Within r2SCAN+rVV10, LiBaAuS$_{2}$ (P3m1, No. 156) is found to have a cell volume per atom of 23 Å³ per atom.

Within HSE, beta-Hf$_{2}$O(PO$_{4}$)$_{2}$ is found to have a cell volume per atom of 13 Å³ per atom.

SrCa$_{3}$Pt (Pm$\bar{3}$m, No. 221) was studied in r²SCAN, where its cell volume per atom equals 37 Å³ per atom.

In experiments on LaCoGe (P4/nmm), the volume is 20.60 Å³/atom (diffraction). Within GGA-PBEsol, LaCoGe (P4/nmm) is found to have a cell volume per atom of 20 Å³ per atom.

Within GGA-PBEsol, KAcO2 (P63/mmc) is found to have a cell volume per atom of 20 Å³ per atom.

As measured, Cs3AlF6 (Fm-3m) has a volume of 20.26 Å³/atom (diffraction). Within r²SCAN, cubic Cs$_{3}$AlF$_{6}$ is found to have a cell volume per atom of 20 Å³ per atom.

Within r²SCAN, Cu$_{2}$BeCl$_{4}$ (I$\bar{4}$2m, No. 121) is found to have a cell volume per atom of 20 Å³ per atom.

Experimentally, Zn2TiO4 (P4322) has a volume of 10.81 Å³/atom (diffraction). Within r²SCAN, Zn2TiO4 (I212121) is found to have a cell volume per atom of 11 Å³ per atom.

Bi3SbTe2Se4 (R3m) was studied in r2SCAN+rVV10, where its cell volume per atom equals 30 Å³ per atom.

Within r2SCAN+rVV10, CaPdTe (F$\bar{4}$3m, No. 216) is found to have a cell volume per atom of 24 Å³ per atom.

Within r²SCAN, NaSrSbF$_{6}$ (P3, No. 143) is found to have a cell volume per atom of 14 Å³ per atom.

Within r2SCAN+rVV10, Ca$_{2}$Pd$_{8}$B$_{2}$H (Cmmm, No. 65) is found to have a cell volume per atom of 15 Å³ per atom.

Within r2SCAN+rVV10, ScZrRe (I4mm) is found to have a cell volume per atom of 20 Å³ per atom.

GaAl$_{4}$ (Cmcm, No. 63) was studied in GGA-PBEsol, where its cell volume per atom equals 16 Å³ per atom.

Pt$_{2}$Be (Pnma, No. 62) was studied in r²SCAN, where its cell volume per atom equals 13 Å³ per atom.

Mg2AuGa (Fm-3m) was studied in r²SCAN, where its cell volume per atom equals 18 Å³ per atom.

Within r²SCAN, W$_{7}$ReAlSi$_{3}$ (C2, No. 5) is found to have a cell volume per atom of 14 Å³ per atom.

Ca$_{2}$WO$_{2}$N$_{2}$ (Imma, No. 74) was studied in r²SCAN, where its cell volume per atom equals 14 Å³ per atom.

Within r²SCAN, SrSmO(BO3) (R32) is found to have a cell volume per atom of 14 Å³ per atom.

Within r²SCAN, Ca$_{3}$La$_{2}$YO$_{3}$(BO$_{3}$)$_{3}$ (P1, No. 1) is found to have a cell volume per atom of 13 Å³ per atom.

Within r²SCAN, SrIn$_{4}$ (I4/mmm, No. 139) is found to have a cell volume per atom of 29 Å³ per atom.

HfTiRu$_{2}$ (R$\bar{3}$m, No. 166) was studied in r²SCAN, where its cell volume per atom equals 16 Å³ per atom.

Y$_{2}$RhAl (Fm$\bar{3}$m, No. 225) was studied in GGA-PBEsol, where its cell volume per atom equals 21 Å³ per atom.

Measurements on BiSBr (Pnma) find a volume of 26.00 Å³/atom (diffraction). demicheleite-(Br) (BiSBr) was studied in optB86b-vdW, where its cell volume per atom equals 27 Å³ per atom.